In5As2Sb3 (space group Imm2), -1.5% isotropic strain within the (001) plane | r2SCAN | lattice constant a: 4.446 Å | lattice constant b: 22.25 Å | lattice constant c: 6.458 Å | density: 5.662 g/cm³ | mean distance to the nearest neighbour: 2.709 Å | shortest distance from In to its first shell of neighbours: 2.645 Å
Hf2ScB6 (space group P6/mmm) | r2SCAN | lattice constant a: 5.432 Å | lattice constant c: 3.490 Å | density: 8.692 g/cm³ | mean distance to the nearest neighbour: 2.044 Å
Ti6O (space group P-31m), ε_[11-20] = +1%, uniaxial | r2SCAN | lattice constant a: 5.099 Å | lattice constant c: 4.719 Å | density: 4.705 g/cm³ | mean distance to the nearest neighbour: 2.089 Å | shortest distance from Ti to its first shell of neighbours: 2.084 Å | longest distance from Ti to its first shell of neighbours: 2.099 Å; vs measured: unstrained Ti6O (P-31m): a = 5.13, c = 4.74 Å (diffraction)
Al2Cu3Y (space group P6/mmm) | r2SCAN | lattice constant a: 5.248 Å | lattice constant c: 3.951 Å | density: 5.877 g/cm³ | mean distance to the nearest neighbour: 2.580 Å
Al3InN2P2 (space group P3m1) | r2SCAN | lattice constant a: 3.517 Å | lattice constant c: 12.04 Å | density: 3.678 g/cm³ | mean distance to the nearest neighbour: 2.106 Å
Hg2Cd3MgTe6 (space group P3m1) | r2SCAN | lattice constant a: 4.628 Å | lattice constant c: 22.73 Å | density: 6.020 g/cm³ | mean distance to the nearest neighbour: 2.832 Å | shortest distance from Hg to its first shell of neighbours: 2.841 Å | longest distance from Hg to its first shell of neighbours: 2.854 Å
Al2In3As5 (space group R3m), ε_[0001] = +4.5%, uniaxial | r2SCAN | lattice constant a: 4.158 Å | lattice constant c: 53.83 Å | density: 4.779 g/cm³ | mean distance to the nearest neighbour: 2.571 Å | shortest distance from Al to its first shell of neighbours: 2.508 Å | longest distance from Al to its first shell of neighbours: 2.538 Å
LuLiC2O6 (space group R-3) | r2SCAN | lattice constant a: 4.798 Å | lattice constant c: 15.62 Å | density: 4.831 g/cm³ | mean distance to the nearest neighbour: 1.469 Å | shortest distance from Li to its first shell of neighbours: 2.176 Å | longest distance from Li to its first shell of neighbours: 2.176 Å
Mg2Y6Ga3Si (space group I4mm), -1.6% biaxial strain in the (001) plane | r2SCAN | lattice constant a: 5.056 Å | lattice constant c: 22.26 Å | density: 4.781 g/cm³ | mean distance to the nearest neighbour: 3.085 Å | shortest distance from Y to its first shell of neighbours: 3.032 Å | longest distance from Y to its first shell of neighbours: 3.575 Å
NiLaCa (space group I4mm) | r2SCAN | lattice constant a: 3.524 Å | lattice constant c: 13.43 Å | density: 4.733 g/cm³ | mean distance to the nearest neighbour: 2.967 Å
AuBr3 (space group P-1) | HSE06+D3 | lattice constant a: 6.549 Å | lattice constant b: 6.583 Å | lattice constant c: 6.770 Å | density: 5.471 g/cm³ | mean distance to the nearest neighbour: 2.421 Å | shortest distance from Au to its first shell of neighbours: 2.401 Å
NiPt5Cu4Ga2 (space group C2/m), at 12 GPa | r2SCAN | lattice constant a: 7.761 Å | lattice constant b: 6.848 Å | lattice constant c: 6.068 Å | density: 15.51 g/cm³ | mean distance to the nearest neighbour: 2.553 Å | shortest distance from Ni to its first shell of neighbours: 2.576 Å